{"formula": "C₆H₂Cl₂O₄", "sg": "P2₁/c", "case": "under an applied pressure of 1.5 GPa", "xc": "DSH", "computed VBM–CBM gap [eV]": 3.00}
{"formula": "BaAlBr6", "sg": "Fm-3m", "case": "at 3 GPa", "xc": "r2SCAN", "DOS near E_F (about ±0.2 eV) [states/eV per atom]": 1.115}
{"formula": "AuZn₂Ga intermetallic", "sg": "P4/mmm", "xc": "PBEsol", "formation energy from the elements [eV per atom]": -0.12}
{"formula": "MnNiSe₂O₈", "sg": "P-3m1", "xc": "PBEsol+U", "remark": "not the ground state", "electron band mass [m0]": 0.39}
{"formula": "Cr3Al4", "sg": "I4/mmm", "xc": "r2SCAN", "average volume per atom [Å^3/atom]": 13.3}
{"formula": "As5P", "case": "sheet", "xc": "PBEsol", "remark": "doubtful", "ionisation energy [eV]": 4.05}
{"formula": "ruthenium palladium nickel silicide RuPd₂NiSi₄", "sg": "Pm", "xc": "r2SCAN", "average volume per atom [Å^3/atom]": 13.7}
{"formula": "BeSnSi2As4", "sg": "I-4", "xc": "mTASK", "DOS near E_F (about ±0.2 eV) [states/eV per atom]": 0.445}
{"formula": "Ca₄Cu₄TeSSe₄", "sg": "P-1", "xc": "PBEsol0", "computed direct gap E_g,dir [eV]": 2.624}
{"formula": "cadmium mercury zinc telluride Cd₂HgZnTe₄", "sg": "Pm", "xc": "PBEsol", "formation energy from the elements [eV per atom]": -0.31}
{"formula": "Ti₃NbC₂N₂", "sg": "R-3m", "case": "under an applied pressure of 3 GPa", "xc": "r2SCAN", "computed VBM–CBM gap [eV]": 0.00}
{"formula": "Sb4S3", "sg": "R-3m", "case": "-2% biaxial strain in the (0001) plane", "xc": "rev-vdW-DF2", "E_strain [meV per atom]": 5.706, "average in-plane stress (σ_xx + σ_yy)/2 (tensile > 0) [GPa]": -1.738}
{"formula": "Ag2ZnSiS2Te2", "sg": "C2", "xc": "PET-MAD-S 1.6 (machine-learned potential)", "remark": "without LO-TO splitting", "highest phonon wavenumber at q = 0 (without LO–TO splitting) [cm-1]": 469}
{"formula": "La₂TaN₃O", "sg": "Immm", "xc": "HSE06", "formation energy from the elements [eV per atom]": -1.86}
{"formula": "CrPb intermetallic", "sg": "P2₁", "xc": "r2SCAN", "Pb-site bond length averaged over the 13 nearest neighbours [Å]": 3.243}
{"formula": "Nb₂ZnAl₃ intermetallic", "sg": "R-3m", "xc": "MACE-MPA-0 (machine-learned potential)", "elastic constant C44 [GPa]": 80.26, "ν_H": 0.268, "speed of sound (longitudinal, polycrystalline) [km/s]": 6.818, "polycrystalline transverse sound velocity [km/s]": 3.838, "Debye temperature (elastic) [K]": 506.9}
{"formula": "Lu₄AlSiNO₈", "sg": "P2₁/c", "xc": "r2SCAN", "average volume per atom [Å^3/atom]": 12.8}
{"formula": "InGaAlN3", "sg": "P-4m2", "case": "Pmm2 order with 40% unlike pairs", "xc": "MACE-MPA-0 (machine-learned potential)", "remark": "doubtful: a label or description may not fit the structure that was computed", "average volume per atom [Å^3/atom]": 12.6}
{"formula": "TaW₃S₅Te₃", "sg": "Pm", "xc": "MACE-MPA-0 (machine-learned potential)", "remark": "doubtful: it includes the strain energy of another functional's geometry", "formation energy from the elements [eV per atom]": -0.56}
{"formula": "Ta4CuAgGa2", "sg": "Pm", "xc": "r2SCAN", "formation energy from the elements [eV per atom]": -0.01}
{"formula": "chalcopyrite ZnGeAs₂", "case": "uniaxial strain ε = +0.8% along [100]", "xc": "HSE06", "average volume per atom [Å^3/atom]": 22.8, "experiment": "unstrained ZnGeAs2 (I-42d): volume 22.40 Å³/atom (diffraction)"}
{"formula": "rubidium lead telluride Rb₂PbTe₂", "sg": "Ibam", "case": "-0.75% isotropic strain within the (001) plane", "xc": "HSE06", "remark": "doubtful", "electron band mass [m0]": 0.90}
{"formula": "indium gallium aluminum arsenide In₂Ga₃Al₃As₈", "sg": "P3m1", "case": "P3m1 site ordering, fraction of unlike pairs = 30%", "xc": "GFN1-xTB (tight binding)", "average volume per atom [Å^3/atom]": 23.6}
{"formula": "gold mercury gallium telluride AuHg₂GaTe₄", "sg": "I-4", "xc": "TASK", "computed VBM–CBM gap [eV]": 0.00}
{"formula": "CuIrNiAl intermetallic", "sg": "Pmmm", "xc": "PET-OMat-S (machine-learned potential)", "lowest Γ-point phonon frequency excluding acoustic modes (imaginary reported as negative) [cm-1]": 71.67}
{"formula": "CaCuAsF", "sg": "P4/nmm", "xc": "PBEsol", "formation energy from the elements [eV per atom]": -1.76}
{"formula": "cubic perovskite KTaO₃", "case": "-1% isotropic strain within the (110) plane", "xc": "r2SCAN-L", "E_strain [meV per atom]": 3.765, "average in-plane stress (σ_xx + σ_yy)/2 (tensile > 0) [GPa]": -4.257}
{"formula": "Y₂AuPt₃ intermetallic", "sg": "P4mm", "xc": "PBEsol", "remark": "doubtful", "DOS near E_F (about ±0.2 eV) [states/eV per atom]": 0.430}
{"formula": "Hf3Co6B3Si2Ge", "sg": "Fmm2", "case": "-1.5% biaxial strain in the (001) plane", "xc": "LDA+SOC", "DOS near E_F (about ±0.4 eV) [states/eV per atom]": 0.512, "E_strain [meV per atom]": 6.766, "average in-plane stress (σ_xx + σ_yy)/2 (tensile > 0) [GPa]": -6.636}
{"formula": "copper niobium antimonide CuNb₂Sb₃", "sg": "P-4m2", "xc": "r2SCAN+SOC", "average volume per atom [Å^3/atom]": 19.8}
{"formula": "V₁₁Mn intermetallic", "sg": "Immm", "xc": "optB88-vdW", "DOS near E_F (about ±0.4 eV) [states/eV per atom]": 1.451}
{"formula": "C8H12", "sg": "C2/c", "case": "at 2 GPa", "xc": "PBEsol+D3(BJ)", "remark": "doubtful", "electron band mass [m0]": 1.31}